Computed values

Within r2SCAN, lithium aluminate (LiAlO$_2$) in P6$_3$/mmc is found to have an average volume per atom of 8.2 Å^3/atom. In the lab, LiAlO2 (P41212) shows a volume of 10.52 Å³/atom (diffraction).
Within PBE, Ni$_4$Ga$_5$ in C2/m is found to have a ρ of 8.08 g/cc, an energy relative to competing phases of 32 meV/atom, a crystal binding energy relative to isolated atoms of 3.94 eV atom⁻¹ and a density of states at the Fermi level of 0.43 per eV per atom.
Within PBE, AcAg$_2$BS$_4$ in I-42m is found to have a ρ of 5.93 g/cc, an energy relative to competing phases of 23 meV/atom and a crystal binding energy relative to isolated atoms of 4.26 eV atom⁻¹.
KTlTe$_2$ in I-4 was studied in PBEsol, where its ρ equals 6.30 g/cc and its density of states at the Fermi level equals 0.29 per eV per atom.
Ho$_3$NiPt$_2$Ge$_3$ in P-62m was studied in PBE, where its ρ equals 11.35 g/cc, its energy relative to competing phases equals 53 meV/atom and its density of states at the Fermi level equals 0.34 per eV per atom.
CaMgAlF7 in Imma was studied in r2SCAN, where its ρ equals 3.03 g/cc and its crystal binding energy relative to isolated atoms equals 5.29 eV atom⁻¹.
Within r2SCAN, MnPbAs in P4/nmm is found to have a ΔE$_f$ of -0.19 eV atom⁻¹.
Within r2SCAN+U+rVV10, NiInCl$_3$ in P6$_3$/mmc is found to have a ρ of 4.01 g/cc and an energy relative to competing phases of 118 meV/atom.